crystal, space group, system, method, result, observed
BiLi₃O₄, "I4̄2m, No. 121", -, r²SCAN, "calculated direct gap Eg,dir 1.880 eV", -
Bi₂Ca₄O, "I4/mmm, No. 139", +1.2% shear strain between [001] and [100], HSE, "calculated direct gap Eg,dir 1.812 eV; directional harmonic mean hole mass ⟨1/mh*⟩⁻¹ 0.213 m₀; strain energy 0.328 meV per atom; shear component of the stress tensor 0.328 GPa", -
C8H10ClNO, P-1, -, DD-r2SCANH, "calculated direct gap Eg,dir 5.497 eV", -
Nb₂Ag₂MgBaO₈, "P3̄, No. 147", -, B1WC, "calculated direct gap Eg,dir 4.170 eV", -
MgPb₃S₄, "P4/mmm, No. 123", +1% biaxial strain in the (001) plane, SCAN0, "calculated direct gap Eg,dir 1.738 eV", -
BrI, "Cmcm, No. 63", -3% biaxial strain in the (001) plane, HSE06+D3, "calculated direct gap Eg,dir 2.443 eV; strain energy 2.035 meV per atom; average in-plane stress (tensile positive) -0.213 GPa", -
C₁₀H₁₀Cl₂ZnN₆O₂, "P1̄, No. 2", -, HSE06+D3, "calculated direct gap Eg,dir 3.851 eV", -
Al₅B₂P₂As₅, "R3m, No. 160", +3% biaxial strain in the (0001) plane, HSE, "calculated direct gap Eg,dir 0.950 eV", -
Sc₃O₄Br, "P4/mmm, No. 123", -, HSE, "calculated direct gap Eg,dir 3.152 eV", -
Ag₅PO₄F₂, "Amm2, No. 38", -, B3LYP, "calculated direct gap Eg,dir 2.338 eV", -
N, "R3̄c, No. 167", -, DD-RSH-CAM, "calculated direct gap Eg,dir 15.02 eV", "N2 (Pa-3): optical gap 8.5 eV (film, 6 K, VUV absorption)"
HfCuNS, "R3̄m, No. 166", -, GGA-PBEsol, "calculated direct gap Eg,dir 1.627 eV", -
C₉Fe₃O₉Te₂, "P1̄, No. 2", at 1 GPa, B1WC, "calculated direct gap Eg,dir 2.837 eV", -
Hg₂Ag₃CuSi₂S₈, "P1, No. 1", at 1 GPa, HSE, "calculated direct gap Eg,dir 1.726 eV", -
TiZrSe₂H₂Br₂, "R3m, No. 160", "-2.25% biaxial strain in the (0001) plane, other dimensions held", GW (G0W0@r2SCAN), "calculated direct gap Eg,dir 2.651 eV", -
C₄Te₆, "P2₁/c, No. 14", -, LDA, "calculated direct gap Eg,dir 0.425 eV", -